Computed values

With GW (G0W0 from PBE), we obtain for Al3GaAs4 (P-43m, No. 215) a calculated band gap of 1.8 eV. Measurements on Ga0.25Al0.75As (alloy, F-43m) find a band gap of 2.0 eV (300 K, indirect, Schottky barrier photoresponse).
Calculations on In2GaAl2As5(11-20) (R3m, No. 160) (6.2 Å slab) with vdW-DF-cx yield an ionization potential of 5.1 eV.
With PBEsol, we obtain for an isolated sheet of Zn3SiGe2Cl18 an ionization potential of 7.6 eV.
With PET-OMAD-S (machine-learned potential), we obtain for Ta3NbV2N6 (P321, No. 150) a bulk modulus of 294 GPa.
With PBE0@PBE, we obtain for the (001) surface of zabuyelite (Li2CO3) (C2/c) (8.7 Å film) an electron affinity of 0.5 eV.
Calculations on a Ge substitutional on Sb (site 1 of 2) in a sheet of ScBiSb2Te6 (1 out of 4) with PBE (remark: doubtful) yield a work function of 4.8 eV.
Calculations on neutral antisite Sb on the As sublattice in InGa2AsSb2 (P3m1, No. 156) (pure-element reservoirs, 24-atom supercell) with MACE-MPA-0 (machine-learned potential) yield a formation energy of 0.1 eV.
Calculations on ferroelectric orthorhombic hafnium(IV) oxide with SevenNet-l3i5+D3(BJ) (machine-learned potential) yield a volume of 11 Å³ per atom. As measured, HfO2 (P21/c) has a volume of 11.53 Å³/atom (diffraction).